DFT results

trigonal Ga2AlN3 [P3m1] / LDA / cell parameter a: 3.129 Å / c: 7.661 Å / mass density: 5.328 g cm⁻³ / average nearest-neighbor distance: 1.904 Å
rhombohedral BiRuO3 [R3c], -2.4% (0001) biaxial strain / GGA-PBE / cell parameter a: 5.655 Å / c: 13.50 Å / mass density: 9.543 g cm⁻³ / average nearest-neighbor distance: 2.119 Å / minimum distance from Ru to its nearest neighbors: 2.058 Å / longest Ru–X distance (X = first-shell neighbor): 2.061 Å
tetragonal LiAgIn2Se4 [I-4] / GGA-PBEsol / cell parameter a: 6.013 Å / c: 11.74 Å / mass density: 5.165 g cm⁻³ / average nearest-neighbor distance: 2.557 Å
hexagonal WReS4 [P-6m2] / rev-vdW-DF2 / cell parameter a: 3.182 Å / c: 12.21 Å / mass density: 7.731 g cm⁻³ / average nearest-neighbor distance: 2.411 Å / minimum distance from W to its nearest neighbors: 2.420 Å / longest W–X distance (X = first-shell neighbor): 2.420 Å
RhCo11 [Pmm2], at 10 GPa / GGA-PBEsol / cell parameter a: 2.462 Å / b-axis lattice constant: 11.82 Å / c: 4.238 Å / mass density: 10.11 g cm⁻³ / average nearest-neighbor distance: 2.399 Å / minimum distance from Co to its nearest neighbors: 2.380 Å
trigonal ordered Hg0.5Zn0.5S [P3m1], -2.4% (0001) biaxial strain / GGA-PBEsol / cell parameter a: 3.853 Å / c: 6.697 Å / mass density: 6.364 g cm⁻³ / average nearest-neighbor distance: 2.357 Å / minimum distance from S to its nearest neighbors: 2.298 Å / longest S–X distance (X = first-shell neighbor): 2.513 Å
monoclinic ZnCdV2O7 [C2], C2 chemical order, 100% hetero-pairs / GGA-PBEsol / cell parameter a: 6.769 Å / b-axis lattice constant: 8.718 Å / c: 4.952 Å / mass density: 4.567 g cm⁻³ / average nearest-neighbor distance: 1.786 Å
willemite-II Si3N4 [I-43d], at 12 GPa / GGA-PBEsol / cell parameter a: 6.365 Å / mass density: 3.613 g cm⁻³ / average nearest-neighbor distance: 1.725 Å / minimum distance from N to its nearest neighbors: 1.725 Å / longest N–X distance (X = first-shell neighbor): 1.725 Å / relative volume variation: -4.188 %; vs expt.: Si3N4 (hexagonal) at ambient pressure: density = 3180 kg/m³
tetragonal HfNb4N5 [I4/mmm], under 12 GPa / GGA-PBE / cell parameter a: 3.087 Å / c: 22.27 Å / mass density: 9.705 g cm⁻³ / average nearest-neighbor distance: 2.176 Å / minimum distance from Nb to its nearest neighbors: 2.177 Å / longest Nb–X distance (X = first-shell neighbor): 2.366 Å
tetragonal TeBr2 [P4_2/mnm] / r2SCAN+D3(BJ) / cell parameter a: 8.112 Å / c: 3.858 Å / mass density: 3.759 g cm⁻³ / average nearest-neighbor distance: 2.781 Å / minimum distance from Te to its nearest neighbors: 2.781 Å / longest Te–X distance (X = first-shell neighbor): 2.781 Å; vs expt.: TeBr2 (phase not stated): density = 5.24 g/cm³
tetragonal Cu2S [I4_1/amd], +1.5% (001) biaxial strain / GGA-PBEsol / cell parameter a: 6.957 Å / c: 3.716 Å / mass density: 5.877 g cm⁻³ / average nearest-neighbor distance: 2.229 Å / minimum distance from S to its nearest neighbors: 2.229 Å / longest S–X distance (X = first-shell neighbor): 2.229 Å; vs expt.: unstrained Cu2S (phase not stated): density = 5.6 g/cm³ (293 to 298 K)
rhombohedral Ge2Si3C3Sn2 [R3m] / GGA-PBEsol / cell parameter a: 3.590 Å / c: 44.65 Å / mass density: 5.028 g cm⁻³ / average nearest-neighbor distance: 2.096 Å / minimum distance from Sn to its nearest neighbors: 2.182 Å / longest Sn–X distance (X = first-shell neighbor): 2.197 Å
SnSSe, atomically thin sheet / GGA-PBE / cell parameter a: 3.787 Å / b-axis lattice constant: 6.545 Å / average nearest-neighbor distance: 2.643 Å / distance between the outermost atomic planes: 3.241 Å
SnSiSSe3, atomically thin sheet / r²SCAN / cell parameter a: 3.607 Å / b-axis lattice constant: 6.318 Å / average nearest-neighbor distance: 2.481 Å / distance between the outermost atomic planes: 3.079 Å / minimum distance from Sn to its nearest neighbors: 2.581 Å / longest Sn–X distance (X = first-shell neighbor): 2.677 Å
zinc-blende CdS, under uniaxial strain of +1.5% in the [111] direction / GGA-PBE / cell parameter a: 5.929 Å / mass density: 4.606 g cm⁻³ / average nearest-neighbor distance: 2.565 Å / minimum distance from Cd to its nearest neighbors: 2.565 Å / longest Cd–X distance (X = first-shell neighbor): 2.573 Å / ⟨ε⊥⟩: -0.433 %; vs expt.: unstrained CdS (F-43m): a = 5.818 Å; unstrained CdS (cubic, F-43m): density = 4.82 g/cm³
hexagonal Sc4Rh3Pd6Ni3 [P-6m2] / GGA-PBE / cell parameter a: 5.581 Å / c: 8.997 Å
monoclinic TiIrSi2 [P2_1/m], +1% (001) biaxial strain / r²SCAN / cell parameter a: 4.732 Å / b-axis lattice constant: 4.021 Å / c: 6.099 Å / mass density: 8.613 g cm⁻³ / average nearest-neighbor distance: 2.445 Å / minimum distance from Ir to its nearest neighbors: 2.434 Å
ThCr2Si2-type BaNi2As2 / GGA-PBE / cell parameter a: 4.152 Å / c: 11.87 Å / mass density: 6.567 g cm⁻³ / average nearest-neighbor distance: 2.586 Å; vs expt.: a = 4.142 Å
monoclinic MnCoW2O8 [P2], under uniaxial strain of -2.25% in the [001] direction / GGA-PBEsol / cell parameter a: 4.663 Å / b-axis lattice constant: 5.712 Å / c: 4.832 Å / mass density: 7.864 g cm⁻³ / average nearest-neighbor distance: 1.888 Å / minimum distance from O to its nearest neighbors: 1.816 Å
tetragonal ScV2F11 [I4/mcm] / PBE+U / cell parameter a: 8.490 Å / c: 9.955 Å
trigonal Pb2GeS3 [P-3m1], +1.2% (0001) biaxial strain / GGA-PBEsol / cell parameter a: 4.073 Å / c: 9.852 Å / mass density: 6.841 g cm⁻³ / average nearest-neighbor distance: 2.839 Å / minimum distance from Ge to its nearest neighbors: 2.745 Å / longest Ge–X distance (X = first-shell neighbor): 2.745 Å
orthorhombic TmNiGe3 [Cmmm] / GGA-PBE / cell parameter a: 4.075 Å / b-axis lattice constant: 21.64 Å / c: 4.064 Å
polar orthorhombic HfO2 [Pca2_1] / GGA-PBEsol / cell parameter a: 5.228 Å / b-axis lattice constant: 5.017 Å / c: 5.042 Å / mass density: 10.57 g cm⁻³ / average nearest-neighbor distance: 2.059 Å / minimum distance from Hf to any other atom: 2.030 Å; vs expt.: HfO2 (phase not stated): density = 10.108 g/cm³ (X-ray diffraction)
CdZrO3 [R3c], +1.5% uniaxial strain along [1-100] / GGA-PBEsol / cell parameter a: 5.603 Å / c: 14.40 Å / mass density: 6.470 g cm⁻³ / average nearest-neighbor distance: 2.089 Å / minimum distance from Cd to its nearest neighbors: 2.220 Å / longest Cd–X distance (X = first-shell neighbor): 2.524 Å